- RuPtNi6 (Pmm2): LDA net magnetic moment 0.39 μB/atom
- lanthanum lutetium oxide (LaLuO<sub>3</sub>) (R-3c): revPBE (remark: doubtful: it includes the strain energy of another functional's geometry) formation energy -3.42 eV/atom
- WCrO<sub>6</sub> (P42<sub>1</sub>2), at the lattice parameters of WMoO<sub>6</sub>: GGA-PBEsol (remark: doubtful) mean distance to the nearest neighbour 1.773 Å, mean distance from the Cr site to its 5 nearest neighbours 1.810 Å
- β-zinc pyrovanadate, uniaxial [100] strain of -3.6%: r²SCAN uniaxial stress, positive in tension -3.096 GPa
- bayerite H<sub>3</sub>AlO<sub>3</sub> (P2<sub>1</sub>/c), under biaxial strain of -2% in the (100) plane: PBE+D3(BJ) hole mass (harmonic mean over directions) 1.387 m_e, energy relative to the unstrained cell 4.861 meV/atom, mean in-plane stress, positive in tension -4.902 GPa
- WMo3Se8 (P-6m2): r2SCAN+D3(BJ) volume 20.5 Å³/atom
- bcc Fe (Im-3m): GGA-PBE lattice constant a 2.829 Å, density 8.192 g/cm³, mean distance to the nearest neighbour 2.450 Å; vs experiment: a = 2.866 Å (bcc, ferrite phase in carbon steel), density = 7.87 g/cm³ (α, bcc, 298 K)
- SnBr4 (P21/c), +0.75% shear strain between [010] and [001]: HSE06@PBE calculated smallest direct gap 3.686 eV
- barium zinc oxysulfide (BaZnOS) (Cmcm), uniaxial [100] strain of -2%: PBEsol+U energy relative to the unstrained cell 2.575 meV/atom, uniaxial stress, positive in tension -2.187 GPa
- selenium (Se) (R-3): PET-MAD-S 1.6 (machine-learned potential) (remark: doubtful: it includes the strain energy of another functional's geometry) energy relative to the P3221 structure 17.10 meV/atom
- Zr<sub>2</sub>Ti<sub>2</sub>Te<sub>3</sub>Se<sub>5</sub>, 2D sheet: GGA-PBEsol work function 5.10 eV
- K<sub>6</sub>MnSe<sub>4</sub> (P6<sub>3</sub>mc), ferromagnetic: GGA-PBE largest spin moment on one atom 4.621 μB
- NaLiMn<sub>2</sub>S<sub>4</sub> (Pmm2), under biaxial strain of +0.5% in the (001) plane: GGA-PBE (remark: not the ground state; doubtful) spin polarisation near the Fermi level 70.32 %
- IrNi<sub>3</sub>Si<sub>2</sub> (P-3m1): PET-OMat-S (machine-learned potential) (remark: without LO-TO splitting) highest zone-center phonon frequency 383 cm-1
- LiAgB<sub>2</sub>Si<sub>2</sub> (P-3m1), at a pressure of 3 GPa: MACE-MPA-0 (machine-learned potential) volume 12.9 Å³/atom
- hexagonal cadmium sulfide, under biaxial strain of -1.6% in the (0001) plane: LDA volume 24.0 Å³/atom; vs experiment: unstrained CdS (P63mc): volume = 25.12 Å³/atom (diffraction)
- RuCoSn2 (P21), +1% biaxial strain in the (010) plane, other dimensions held: GGA-PBE (remark: doubtful) density of states within about 0.2 eV of the Fermi level 0.504 states/eV per atom, spin polarisation near the Fermi level -47.63 %
- gallium-II (I-43d), under biaxial strain of +1% in the (111) plane: LAK calculated band gap 0.00 eV; vs experiment: unstrained Ga (Cmce): band gap = 0 eV (a metal, no gap)
- Ta<sub>2</sub>VC<sub>3</sub> (I4/mmm), under biaxial strain of -0.75% in the (001) plane: LDA density of states within about 0.2 eV of the Fermi level 0.374 states/eV per atom, energy relative to the unstrained cell 3.088 meV/atom, mean in-plane stress, positive in tension -6.868 GPa
- rock-salt BaO (Fm-3m): GGA-PBE density 5.887 g/cm³, mean distance to the nearest neighbour 2.786 Å, lattice constant a 5.572 Å, mean distance from the Ba site to its 6 nearest neighbours 2.786 Å; vs experiment: density = 6.02 g/cm³ (halite type), a = 5.53 Å (rock salt)
- ordered Sc<sub>0.5</sub>In<sub>0.5</sub>N (R-3m), uniaxial [0001] strain of +1.5%: GW (G₀W₀@PBE) calculated band gap 2.50 eV
- ordered W<sub>0.75</sub>Mo<sub>0.25</sub>S<sub>2</sub> (Pmm2), under biaxial strain of +1.6% in the (010) plane, other dimensions fixed: rev-vdW-DF2 hole mass (harmonic mean over directions) 0.605 m_e
- Ca2SnZrO6 (Fm-3m), at 5 GPa: PET-MAD-S 1.6+D3(BJ) (machine-learned potential) lowest optical phonon at the zone centre (negative if imaginary) -252.6 cm⁻¹
- MgSnO3 (R32), on the lattice of CdSnO3: GGA-PBEsol bulk modulus 81 GPa